MS2 gives Ca2AlBiO6 (Fm-3m, #225) (at p = 6 GPa) a computed minimum direct band gap of 1.506 eV.
DFT-PBE predicts that VTaNbC3 (C2/m) (C2/m order with 56% unlike pairs) (remark: doubtful: it includes the strain energy of another functional's geometry) has an energy relative to the C2/m ordering with 67% unlike pairs of 0.344 meV per atom.
DFT-r2SCAN gives TiCrC2 (R-3m, #166) a cell volume per atom of 9.1 Å^3/atom.
DFT-PBEsol predicts that NaCoO2 (Pmmn) (remark: doubtful) has a highest spin magnetic moment among all atomic sites of 0.640 μB and a ΔE relative to R-3m of 141.9 meV per atom.
DFT-PBE gives Ag2In (Pmm2, #25) ((100)-plane biaxial strain: +1.2%) a cell volume per atom of 20.5 Å^3/atom.
DFT (LDA) gives MoSSe (P-3m1) (+4.5% uniaxial strain along [0001]) a cell volume per atom of 18.9 Å^3/atom.
LAK predicts that alpha′-NaV2O5 has a highest spin magnetic moment among all atomic sites of 0.587 μB.
SCAN predicts that L12 Mg3In (Pm-3m, #221) has a DOS within ~0.2 eV of EF of 0.377 states/eV per atom and a Fermi-surface average of vF of 10.67 10⁵ m/s.
DFT-PBEsol predicts that ordered In0.5Ga0.5N (Cm, #8) (ε_[001] = +0.5%, uniaxial) has an energy relative to the unstrained structure of 0.170 meV per atom and an axial stress under uniaxial loading (tensile positive) of 0.906 GPa.
DFT-PBE predicts that TiNbO4 (P-4m2, #115) (at p = 8 GPa) has a cell volume per atom of 10.0 Å^3/atom.
PET-OMAD-S (machine-learned potential) predicts that silicon carbide (SiC) (Amm2, #38) ((001)-plane biaxial strain: +1%) has a cell volume per atom of 11.0 Å^3/atom. In experiments on unstrained SiC (24-layer polytype, R3m), the volume is 10.37 Å³/atom (diffraction).
optB88-vdW predicts that barium zirconium sulfide (BaZrS3) (P3m1, #156) has a softest optical mode frequency at q = 0 (negative if unstable) of 83.03 cm⁻¹.
DFT (LDA) gives rutile tin dioxide (P42/mnm, #136) (ε_[001] = +1%, uniaxial) (remark: without LO-TO splitting) a highest phonon wavenumber at q = 0 (without LO–TO splitting) of 741 cm⁻¹. In experiments on unstrained SnO2 (rutile, P42/mnm), the highest zone-centre phonon is 776 cm⁻¹ (single crystal, B2g, Raman).
DFT-PBE gives BN (F-43m) (-1.2% uniaxial strain along [110]) a density of 3.494 g/cm^3, an average nearest-neighbor distance ⟨dNN⟩ of 1.559 Å, a distance from boron to the closest atom in its first coordination shell of 1.559 Å, a first-shell B bond distance (max.) of 1.570 Å and a mean ε_trans of 0.126 %. As measured, unstrained BN (cubic, F-43m) has a density of 3.5 g/cm³ (approximate).
DFT-PBEsol gives Na2CoNiO4 (P-3m1, #164) ((0001)-plane biaxial strain: +0.8%) a computed energy gap of 0.00 eV.
HSE06@PBE predicts that ordered Mg2Ge0.5Sn0.5O4 (P3m1, #156) has a computed energy gap of 4.24 eV.
MACE-MPA-0 (machine-learned potential) predicts that L12 Ni3Fe (Pm-3m, #221) ((001)-plane biaxial strain: +1%) has a cell volume per atom of 11.3 Å^3/atom. Experimentally, unstrained Ni3Fe (Pm-3m) has a volume of 11.14 Å³/atom (diffraction).
SevenNet-0 (machine-learned potential) predicts that Ta3Re7 (P3m1) (at 2 GPa) has a cell volume per atom of 16.0 Å^3/atom.
revPBE predicts that PtPdGeSi (Pmn21, #31) (remark: doubtful: it includes the strain energy of another functional's geometry) has a formation enthalpy of -0.43 eV per atom.
DFT-PBE predicts that TiTaNbRu9 (P4mm, #99) has a density of 11.66 g/cm^3, an average nearest-neighbor distance ⟨dNN⟩ of 2.730 Å, a unit cell dimension a of 3.886 Å, a unit-cell edge length c of 11.61 Å and an average distance from the Ru site to its 12 nearest neighbors of 2.744 Å.
DFT-PBEsol gives ScHgInC2 (P-4m2, #115) a cell volume per atom of 17.6 Å^3/atom.
DFT-PBE gives Cu2MnPtS4 (I-42m) a DOS within ~0.2 eV of EF of 0.715 states/eV per atom, a degree of spin polarisation around EF of 6.75 % and a highest spin magnetic moment among all atomic sites of 2.904 μB.
DFT-r2SCAN gives ordered SnSe0.5Te0.5 (R-3m, #166) (at p = 3 GPa) a cell volume per atom of 28.0 Å^3/atom.
TPSS predicts that CaCu5 (P6/mmm, #191) (remark: doubtful: it includes the strain energy of another functional's geometry) has a formation enthalpy of -0.06 eV per atom.
PBE+D3(BJ) gives VWS3Te (P3m1) a DOS within ~0.2 eV of EF of 0.429 states/eV per atom, a degree of spin polarisation around EF of -45.69 % and a highest spin magnetic moment among all atomic sites of 0.621 μB.
rigid-ion Morse (force field) predicts that ordered Ba0.5Sr0.5GeO3 (P4/mmm, #123) (remark: without LO-TO splitting) has a highest phonon wavenumber at q = 0 (without LO–TO splitting) of 724 cm⁻¹.
EAM (force field) predicts that CuAl (Pm-3m, #221) has a cell volume per atom of 14.0 Å^3/atom. In experiments on CuAl (C2/m), the volume is 14.03 Å³/atom (diffraction).
PET-MAD-S 1.6 (machine-learned potential) predicts that Ti4PtPd3Si8 (Pm, #6) (+2.4% [010]/[001] shear strain) has an energy relative to the unstrained structure of 1.392 meV per atom and a shear stress of 1.258 GPa.
DFT-PBEsol predicts that nickel(II) telluride (NiTe) (P63/mmc, #194) (keeping the CrTe lattice) has a DOS within ~0.2 eV of EF of 0.712 states/eV per atom and a highest spin magnetic moment among all atomic sites of 0.000 μB.
TASK predicts that gallium arsenide (GaAs) ((110)-plane biaxial strain: +2%) has an electron band mass of 0.07 m0. When unstrained GaAs (F-43m) is measured, the electron mass is 0.07 m_e (300 K).
WC predicts that ordered In0.75Ga0.25P (Cmmm, #65) has a DOS within ~0.2 eV of EF of 0.527 states/eV per atom.
DFT-PBE predicts that Li4ZrS3O (Cmc21) (-1.6% uniaxial strain along [100]) has a cell volume per atom of 17.6 Å^3/atom.